triclinic Cs₂V₂TeSSe₄ [P1] by DFT (LDA) (remark: doubtful: it includes the strain energy of another functional's geometry) -> energy of formation -0.83 eV/atom
monoclinic MgFe₂O₃ [C2/m], at p = 4.5 GPa by N12 (remark: not the ground state) -> net moment 0.00 μB/atom
monoclinic InGa₂As₂Sb [Cm] by vdW-DF2 -> volume 30.7 Å³/atom
trigonal NbW₃Mo₂C₃ [P3m1] by hybrid DFT (HSE06) (remark: doubtful: it includes the strain energy of another functional's geometry) -> energy of formation -0.13 eV/atom
hexagonal La₂ZnCd₃ [P6̄m2] by PET-OMat-S (machine-learned potential) -> energy of formation -0.36 eV/atom
triclinic Cs₃RbTlBr₅ [P1] by DFT (PBEsol) -> mean electronic relative permittivity 2.982, long-wavelength refractive index (mean over directions) 1.727
rhombohedral BaBi₂S₄ [R3̄m] by r²SCAN+rVV10+SOC -> mean electron mass 0.32 m_e
orthorhombic Ge₃SeTe₂ [Immm] by hybrid DFT (HSE06) -> theoretical smallest direct gap 0.412 eV
orthorhombic Tl₂SCl₆ [Immm], same cell size and shape as K₂SCl₆ by DFT (PBEsol) (remark: without LO-TO splitting) -> top optical phonon 343 cm-1
monoclinic Bi₂Sb₂S₂Te₃Se [Cm] by r²SCAN+D3(BJ) -> volume 30.0 Å³/atom
rhombohedral BaBi₂Te₄ [R3̄m] by rVV10 -> lowest optical phonon at the zone centre (negative if imaginary) 25.61 cm⁻¹
YFe2Ga2C [P4/mmm], -3% biaxial strain in the (001) plane by hybrid DFT (HSE06) -> lowest optical phonon at the zone centre (negative if imaginary) 129.8 cm⁻¹
trigonal HfZrPtTe₆ [P3m1] by r²SCAN+D3(BJ) -> density of states within about 0.2 eV of the Fermi level 0.232 states/eV per atom
cubic VF₃ (vanadium(III) fluoride) [Pm3̄m] by PBEsol+DMFT -> largest lasting moment of a d shell in the paramagnet 1.958 μB, largest instantaneous moment of a d shell 2.078 μB
Sc2N [R-3m] by LDA (VWN) -> density of states within about 0.2 eV of the Fermi level 0.890 states/eV per atom
tetragonal B₄AsBi₃ [I4̄2m] by DFT (PBEsol) -> bulk modulus 94 GPa
rhombohedral RuIr₄ [R3̄m] by DFT (PBEsol) -> elastic constant C33 754.1 GPa, elastic constant C44 220.7 GPa, Poisson's ratio (Hill average) 0.235, longitudinal speed of sound in a polycrystal 5.831 km/s, transverse speed of sound in a polycrystal 3.430 km/s, elastic Debye temperature 470.6 K
tetragonal Ba₃Hf₂O₇ [I4/mmm], +1.5% (100) biaxial strain by optB86b-vdW -> theoretical band gap 3.63 eV
monoclinic Ca₅AsP₇ [Cm] by ωB97X -> theoretical smallest direct gap 6.327 eV
cubic CsNa₂Bi [Fm3̄m] by SOGGA -> bulk modulus 17 GPa
rhombohedral Mg₂Cd₂HgTe₅ [R3m], at p = 3 GPa by DFT (PBEsol) -> theoretical smallest direct gap 0.683 eV
monoclinic Sr₃Ca₃GeO₈ [C2/m], +3% (001) biaxial strain by M06-2X -> theoretical smallest direct gap 6.033 eV
orthorhombic CuAl₇ [Cmmm] by HISS -> theoretical band gap 0.00 eV
tetragonal CaCuSiGe₂ [I4mm] by DFT (PBEsol) -> density of states within about 0.2 eV of the Fermi level 0.224 states/eV per atom, Drude plasma energy (mean over directions) 5.501 eV, Drude plasma energy (in the basal plane) 6.481 eV, Drude plasma energy (along c) 2.603 eV, resistivity times mean free path, ρλ (mean over directions) 18.16 10⁻¹⁶ Ω m², resistivity times mean free path, ρλ (in the basal plane) 13.61 10⁻¹⁶ Ω m²
orthorhombic Ta₂WN₃ [Amm2] by DFT (r2SCAN) -> density of states within about 0.2 eV of the Fermi level 0.350 states/eV per atom, Drude plasma energy (mean over directions) 4.269 eV, resistivity times mean free path, ρλ (mean over directions) 13.03 10⁻¹⁶ Ω m²
orthorhombic ZrTiSi₂ [Amm2] by r²SCAN+D3(BJ)+SOC -> density of states within about 0.4 eV of the Fermi level 0.381 states/eV per atom, energy of mixing from ZrSi and TiSi in the Cmcm structure 44.25 meV/atom
Mg2CdZnSe4 [Cm], -0.8% biaxial strain in the (001) plane by hybrid DFT (HSE06) -> theoretical band gap 2.60 eV
tetragonal AgHg₂AlSe₄ [I4̄2m] by DFT (r2SCAN) -> mean electron mass 0.06 m_e
zincblende gallium(III) arsenide, uniaxial [111] strain of +1.2% by GFN1-xTB (tight binding) -> volume 24.3 Å³/atom; vs experiment: unstrained GaAs (F-43m): volume = 22.59 Å³/atom (diffraction)
tetragonal Ti₂ZnGe [P4/mmm] by HSEsol -> elastic constant C13 104.0 GPa, elastic constant C33 217.9 GPa, elastic constant C44 126.8 GPa, Poisson's ratio (Hill average) 0.250, longitudinal speed of sound in a polycrystal 6.231 km/s, transverse speed of sound in a polycrystal 3.599 km/s
Sc2InGa3N6 [P-3m1] by HSE06+BSE -> refractive index at 589 nm with excitons 2.962
monoclinic LiLa₂RuO₆ [C2/m] by BLYP (remark: not the ground state) -> net moment 0.30 μB/atom